Calculations on hexagonal VB2 (15 GPa) with LDA yield a DOS near E_F (about ±0.2 eV) of 0.360 states/eV per atom, an avg. Fermi velocity v_F of 5.350 10⁵ m/s, a direction-averaged Drude plasma frequency of 6.478 eV, a free-carrier plasma energy in the ab plane of 6.187 eV, an unscreened plasma frequency along c of 7.025 eV and a ρ_0λ averaged over transport directions of 6.829 10⁻¹⁶ Ω m². Calculations on tetragonal MgAu intermetallic (P4/nmm) (with the lattice vectors of TiAu) with r2SCAN yield an average nearest-neighbor distance of 2.650 Å and an average nearest-neighbor distance at the 14-coordinate Mg site of 2.995 Å. Measurements on unstrained MgSe (zincblende, F-43m) find a band gap of 4.0 eV. With mBJ, we obtain for rock-salt MgSe (Fm-3m) (+3.6% shear strain between [110] and [001]) a calculated VBM–CBM gap of 2.59 eV. Calculations on half-Heusler TiNiGe (F-43m) (at 3 GPa) with PBEsol yield a volume of 14.3 Å3/atom. Calculations on Li2SiN2 (I4/mmm) with PBEsol yield a volume of 13.6 Å3/atom. Calculations on zinc-blende AlP (F-43m) (-1% biaxial strain parallel to (001)) with r2SCAN yield a volume of 20.3 Å3/atom. Experiment gives unstrained ZrO2 (tetragonal, P42/nmc) a = 5.11 Å (face-centred fluorite-type cell) and a density of 6.1 g/cm³. With PBEsol, we obtain for tetragonal ZrO2 (+3% uniaxial strain parallel to [110]) a unit-cell parameter a of 3.628 Å, a unit-cell edge length c of 5.159 Å, a density ρ of 6.030 g/cm³, an average nearest-neighbor distance of 2.086 Å, a shortest Zr–neighbor distance in the first coordination shell of 2.086 Å and a maximum first-shell bond length around zirconium of 2.086 Å. Calculations on hexagonal SrCdSi (strontium cadmium silicide) (P-6m2) with PBEsol yield an elastic stiffness c13 of 22.85 GPa, an elastic stiffness c33 of 60.14 GPa, an elastic stiffness c44 of 25.23 GPa, a direction-averaged Drude plasma frequency of 3.115 eV, a free-carrier plasma energy in the ab plane of 3.384 eV and an unscreened plasma frequency along c of 2.494 eV. In the lab, unstrained LaH2 (Fm-3m) shows a volume of 15.00 Å³/atom (diffraction). With PBE, we obtain for fluorite-type LaH2 (Fm-3m) (+2% biaxial strain parallel to (001)) a volume of 15.4 Å3/atom. With HSE06@PBE, we obtain for Ga2AlPSb2 (I-4m2) a calculated smallest direct gap of 1.265 eV. Experimentally, SnNiHf (F-43m) has a shear modulus of 65.9 GPa (half-Heusler, isotropic polycrystal, printed as c44, RUS) and a Young's modulus of 161.1 GPa (half-Heusler, polycrystal, RUS). Calculations on SnNiHf half-Heusler with PBEsol yield a G_H of 84.35 GPa, an E_Hill of 210.6 GPa, an elastic stiffness c11 of 263.9 GPa, an elastic stiffness c12 of 77.27 GPa and an elastic stiffness c44 of 78.84 GPa. Measurements on Ti (P63/mmc) at ambient pressure find a band gap of 0 eV (a metal, no gap). Calculations on alpha-Ti (P63/mmc) (6 GPa) with RPBE yield a calculated VBM–CBM gap of 0.00 eV. Measurements on CdF2 (CaF2 type, Fm-3m) at ambient pressure find a density of 6.351 g/cm³ (powder, 303 K, X-ray diffraction). Measurements on CdF2 (fluorite, Fm-3m) at ambient pressure find a = 5.4 Å (298 K). Calculations on fluorite CdF2 (Fm-3m) (5 GPa) with PBEsol yield a unit-cell parameter a of 5.322 Å, a density ρ of 6.626 g/cm³, an average nearest-neighbor distance of 2.305 Å, a shortest Cd–neighbor distance in the first coordination shell of 2.305 Å, a maximum first-shell bond length around cadmium of 2.305 Å and a volume change of -4.048 %. Calculations on tetragonal CoPtNiAl3 intermetallic (P4mm) with PET-OMat-S (machine-learned potential) yield a K_0 of 172 GPa. Calculations on ScAlN2 (R-3m) (+1.6% biaxial strain in the (0001) plane) with PET-OMAD-S+D3(BJ) (machine-learned potential) yield a volume of 9.7 Å3/atom. Calculations on GaAs (gallium arsenide) (+4.5% biaxial strain parallel to (001)) with LAK yield an E(ε) − E(0) of 33.22 meV per atom and a direction-averaged in-plane stress σ_ip (positive for tension) of 4.769 GPa.